SrFe2S3 (space group Pm)
functional: DFT (r2SCAN)
magnetic moment: 0.0 μ_B/atom

Co9H (space group P63mc)
functional: DFT (r2SCAN)
theoretical density: 9.03 g/cm3
cohesion energy: 4.44 eV atom⁻¹
density of states at the Fermi level: 0.69 per eV per atom

WMoO6 (space group P21/c)
functional: r²SCAN+U
theoretical density: 5.86 g/cm3
decomposition energy (negative if stable): 3 meV atom⁻¹

K₂PdO₂ (space group Immm, No. 71)
functional: hybrid DFT (HSE06)
computed minimum direct band gap: 3.57 eV
theoretical density: 4.43 g/cm3
decomposition energy (negative if stable): -80 meV atom⁻¹
expt.: density 4.436 g/cm³ (X-ray density, X-ray diffraction)

Sc₂IrPt (space group Fm3̄m, No. 225)
functional: DFT (PBE)
theoretical density: 11.36 g/cm3
decomposition energy (negative if stable): 21 meV atom⁻¹
cohesion energy: 6.38 eV atom⁻¹
density of states at the Fermi level: 0.54 per eV per atom

Cs₂PbBi₂ (space group Ibam, No. 72)
functional: DFT (r2SCAN)
magnetic moment: 0.0 μ_B/atom

BaReO₃ (space group P6₃/mmc, No. 194)
functional: DFT (r2SCAN)
cell volume per atom: 14 Å^3/atom

RbErZnTe₃ (space group Cmcm, No. 63)
functional: DFT (r2SCAN)
ΔH_f: -1.3 eV atom⁻¹

TlBiHf2O6 (space group R3)
functional: DFT (r2SCAN)
magnetic moment: 0.0 μ_B/atom

NaBa₂Lu₅O₁₀ (space group P2₁/c, No. 14)
functional: hybrid DFT (HSE06)
cell volume per atom: 15 Å^3/atom

Cs₂K₃AgAs₂ (space group C222₁, No. 20)
functional: r²SCAN+rVV10
computed bandgap: 0.6 eV

iron(II,III) oxide (space group Pm, No. 6)
functional: r²SCAN+U
computed bandgap: 0.4 eV

Ce2CrN3 (space group Immm)
functional: DFT (r2SCAN)
computed bandgap: 0.0 eV

BaTiO3 (space group Cmc21)
functional: r²SCAN+U
ΔH_f: -3.3 eV atom⁻¹
expt.: BaTiO3 (P4mm): formation enthalpy -1660 kJ/mol (298 K, Barin's thermochemical tables)

cesium tetrachlorochromate(II) (space group Cmce, No. 64)
functional: r²SCAN+U+rVV10
cell volume per atom: 31 Å^3/atom

LaCrSe₃ (space group Pnma, No. 62)
functional: r²SCAN+rVV10
cell volume per atom: 22 Å^3/atom